[PET-OMAD-S (machine-learned potential)] MgPbZr2S6 (Pmm2, No. 25), (100) biaxial strain, ε = +1%: V/N = 27 Å^3/atom
[PET-OMat-S (machine-learned potential)] Li3NbS4 (P-43m, No. 215), (001) biaxial strain, ε = +0.75%: V/N = 29 Å^3/atom
[r2SCAN] ordered InAs0.5P0.5 (P3m1, No. 156), (0001) biaxial strain, ε = -1%: V/N = 27 Å^3/atom
[PBE] CdHg2Te3 (C2, No. 5), +1.5% uniaxial strain parallel to [100]: V/N = 34 Å^3/atom
[PBEsol] boron phosphate (BPO4) (P1, No. 1), (001) biaxial strain, ε = -1%: V/N = 10 Å^3/atom [observed: unstrained BPO4 (P3121): volume 9.48 Å³/atom (diffraction)]
[r2SCAN] Ba2YNbO6 (Fm-3m): V/N = 15 Å^3/atom [observed: volume 14.99 Å³/atom (diffraction)]
[PBEsol] orthorhombic barium indate, +1% uniaxial strain parallel to [100]: V/N = 17 Å^3/atom [observed: unstrained Ba2In2O5 (Ima2): volume 16.97 Å³/atom (diffraction)]
[r2SCAN] AgIn4 (I4/mmm): V/N = 24 Å^3/atom
[r2SCAN+rVV10] LuGaYN3 (Imm2, No. 44): V/N = 13 Å^3/atom
[r2SCAN] As2Sn2O7 (Fd-3m, No. 227): V/N = 12 Å^3/atom
[rev-vdW-DF2] palladium silicide (Pd2Si) (P-62m, No. 189), at a pressure of 5 GPa: V/N = 14 Å^3/atom [observed: Pd2Si (P-62m) at ambient pressure: volume 13.94 Å³/atom (diffraction)]
[PET-OMat-S (machine-learned potential)] InAlO3 (R-3c): V/N = 10 Å^3/atom
[PBE+U] CsInMn2F10 (Pmma, No. 51): V/N = 15 Å^3/atom
[MACE-MPA-0 (machine-learned potential)] Fe2PtNi (I4/mmm): V/N = 13 Å^3/atom
[PBE] RuCuAl12 (Amm2), at 10 GPa: V/N = 15 Å^3/atom
[PET-OMat-S (machine-learned potential)] Ti3Mo3Al2C4 (P3m1), at 10 GPa: V/N = 12 Å^3/atom